| formula | symmetry | system | method | calculated E_gap [eV] | measured |
|---|---|---|---|---|---|
| GaAlB3N5 | R3m | at 10 GPa | HSE06 | 3.5 | - |
| monoclinic NbP2 | C2/m, #12 | -1% (001) biaxial strain | HSEsol | 0.0 | - |
| tetragonal Ba3In2O6 | I4/mmm, #139 | - | BEEF-vdW | 0.9 | band gap = 2.8 eV (tetragonal, powder) |
| cubic Ag3AsSe4 | P-43m, #215 | -1.6% (111) biaxial strain | r2SCAN | 0.0 | - |
| tetragonal FrRb2TaO4 | I-42m, #121 | -2% (001) biaxial strain | DD-PBE0 | 6.6 | - |
| monoclinic Sn2Ge3Si3 | Pm, #6 | - | HSE06 | 0.5 | - |
| monoclinic Ti4CoNi7 | P2/m, #10 | - | PBEsol | 0.0 | - |
| monoclinic Ta3TiCN3 | Pm, #6 | - | LDA | 0.0 | - |
| MgZn5Te6 | P3m1 | +1.6% biaxial strain in the (10-10) plane | LDA | 0.9 | - |
| tetragonal Au2CdSiTe4 | I-42m, #121 | - | HSE06 | 0.3 | - |
| monoclinic NaLa2InTe4 | P2/m, #10 | - | HSE06 | 0.9 | - |
| orthorhombic Rb3K3OTe2 | Fmm2, #42 | - | HSE06 | 2.1 | - |
| rhombohedral YInH6 | R-3m, #166 | - | HSE06 | 0.0 | - |
| monoclinic ZrPtSTe3 | Pm, #6 | - | LDA | 0.0 | - |
| tetragonal B3As2Sb | P-4m2, #115 | - | HSE06 | 1.2 | - |
| SrCuSeF | P4/nmm | - | HISS | 3.0 | SrCuSeF (P4/nmm): band gap = 2.8 eV (film, UV-vis-NIR optical transmission) |